Simulation summary

With r2SCAN meta-GGA, we obtain for AlAuHf in #216 a calculated Eg (direct) of 0.994 eV.

Calculations on NaBaAgHfSe4 in I-4 with HSE06 hybrid DFT yield a calculated Eg (direct) of 2.527 eV and a reciprocal of the direction-averaged inverse hole effective mass of 0.653 m_e.

With HSE06 hybrid DFT, we obtain for pyroxene-type BiGaO₃ (-0.75% isotropic strain within the (010) plane) a calculated Eg (direct) of 3.200 eV.

With HSE06 hybrid DFT, we obtain for CdK₂O₄Pb in #10 a calculated Eg (direct) of 2.373 eV.

Calculations on PtS₃Se₅Zr₃ in #156 with HSE06 hybrid DFT yield a calculated Eg (direct) of 1.289 eV and a reciprocal of the direction-averaged inverse hole effective mass of 0.286 m_e.

Calculations on InGaAlAs3 in P3m1 (+1.5% uniaxial strain along [0001]) with DFT-LDA (remark: doubtful: the gap is so narrow that the bands may be crossed or inverted) yield a calculated Eg (direct) of 0.036 eV.

With HSE06 hybrid DFT, we obtain for ordered Zn₀.₅Cd₀.₅Se₀.₂₅Te₀.₇₅ in #5 a calculated Eg (direct) of 1.682 eV.

Calculations on hexagonal GaN (uniaxial strain ε = +2.4% along [112̄0]) with rMS-RPBEl yield a calculated Eg (direct) of 1.759 eV. In experiments on unstrained GaN (hexagonal, P63mc), the band gap is 3.4 eV.

With HSE06 hybrid DFT, we obtain for Sr2AlVO6 in Fm-3m a calculated Eg (direct) of 2.745 eV.

With HISS+SOC, we obtain for ordered In₀.₄Ga₀.₆N in #119 a calculated Eg (direct) of 2.357 eV. Measurements on In0.4Ga0.6N (alloy, P63mc) find a band gap of 2.05 eV (film, optical transmission).

Calculations on K2HfCl2I4 in C2/m with GW (G0W0 from r2SCAN) yield a calculated Eg (direct) of 4.341 eV.

With HSE06 hybrid DFT, we obtain for BeS₄Zn₃ in #38 a calculated Eg (direct) of 3.902 eV.